r2SCAN gives C4 Nb3 Zr1 (space group #166) an a of 3.206 angstrom and a unit cell dimension c of 31.43 angstrom. r2SCAN gives platinum at the cadmium position in NaCl-type cadmium selenide (1/27 substitution) an a of 5.678 angstrom, an average distance from the dopant site to its 6 nearest neighbors of 2.583 angstrom and a change in cell volume per atom of -0.375 %. HSE06 predicts that cobalt at the calcium position in Ca2Al2O5 (dicalcium aluminate) (space group #46) (1/8 substitution) has an a of 14.23 angstrom, a lattice parameter b of 5.389 angstrom, a unit cell dimension c of 5.221 angstrom, an average distance from the dopant site to its 7 nearest neighbors of 2.295 angstrom and a change in cell volume per atom of -1.419 %. Experiment gives Sr2InNbO6 (P21/c) a = 5.733, b = 5.748 Å (X-ray powder diffraction, on the paper's own axes). r2SCAN gives double perovskite Sr2InNbO6 (space group #14) an a of 5.734 angstrom, a lattice parameter b of 5.769 angstrom and a unit cell dimension c of 9.932 angstrom. r²SCAN+rVV10 gives CoTe (cobalt(II) telluride) (space group #129) an a of 3.711 angstrom and a unit cell dimension c of 6.043 angstrom. r2SCAN predicts that lead at the copper position in stannite copper cadmium tin selenide (space group #121) (1/8 substitution) has an a of 5.940 angstrom, a unit cell dimension c of 11.70 angstrom, an average distance from the dopant site to its 4 nearest neighbors of 2.895 angstrom and a change in cell volume per atom of 5.090 %. HSE06 predicts that SrSnS2 (space group Cm) has an a of 6.000 angstrom, a lattice parameter b of 5.949 angstrom, a unit cell dimension c of 6.008 angstrom, a ρ_calc of 4.189 g/cc, an avg. NN distance r_NN of 2.719 angstrom and an interaxial angle β in the conventional cell of 91.57 °. r2SCAN predicts that aluminum at the copper position in L12 PtCu3 (1/24 substitution) has an a of 3.688 angstrom, an average distance from the dopant site to its 12 nearest neighbors of 2.616 angstrom and a change in cell volume per atom of 0.404 %. PBEsol gives Ge substituting for Ga (site 4 of 4) in Ga7Al3 (space group P-1) (1 in 28) (remark: doubtful: the cells may differ in a second way, such as a distortion that only some of them made, so their differences needn't come from the stated change) an a of 2.907 angstrom, a lattice parameter b of 5.783 angstrom, a unit cell dimension c of 10.48 angstrom, an average distance from the dopant site to its 12 nearest neighbors of 2.916 angstrom and a change in cell volume per atom of 0.824 %. r2SCAN predicts that magnesium at the silicon position in Ta2Si (ditantalum silicide) (space group #140) (1/8 substitution) has an a of 6.203 angstrom, a unit cell dimension c of 5.068 angstrom, an average distance from the dopant site to its 10 nearest neighbors of 2.671 angstrom and a change in cell volume per atom of 1.503 %. r2SCAN predicts that Ga substituting for Zn in Au7Zn (space group Fm-3m) (1 in 4) has an a of 8.193 angstrom, an average distance from the dopant site to its 12 nearest neighbors of 2.915 angstrom and a change in cell volume per atom of 0.222 %. r2SCAN gives aluminum at the gallium position in Ga1 La1 Pd1 (space group #187) (1/12 substitution) an a of 4.470 angstrom, a unit cell dimension c of 4.001 angstrom, an average distance from the dopant site to its 3 nearest neighbors of 2.551 angstrom and a change in cell volume per atom of 0.176 %. r2SCAN predicts that aluminum at the indium position in φ-AgIn2 (1/16 substitution) has an a of 6.795 angstrom, a unit cell dimension c of 5.770 angstrom, an average distance from the dopant site to its 15 nearest neighbors of 3.323 angstrom and a change in cell volume per atom of -1.453 %. r2SCAN predicts that C5 Ta2 W1 Zr2 (space group #12) has an a of 10.62 angstrom, a lattice parameter b of 3.201 angstrom, a unit cell dimension c of 7.852 angstrom, a ρ_calc of 11.26 g/cc, an avg. NN distance r_NN of 2.233 angstrom and an interaxial angle β in the conventional cell of 119.5 °. r2SCAN gives Hf2 Ru1 Zn1 (space group #123) an a of 3.230 angstrom, a unit cell dimension c of 6.638 angstrom, a ρ_calc of 12.55 g/cc, an avg. NN distance r_NN of 2.811 angstrom and a shortest interatomic distance of 2.799 angstrom. r2SCAN gives gallium at the aluminum position (13-fold site) in Al5 Ni2 Ru1 Ti2 (space group #123) (1/20 substitution) an a of 2.904 angstrom, a unit cell dimension c of 16.44 angstrom, an average distance from the dopant site to its 13 nearest neighbors of 2.735 angstrom and a change in cell volume per atom of -0.082 %.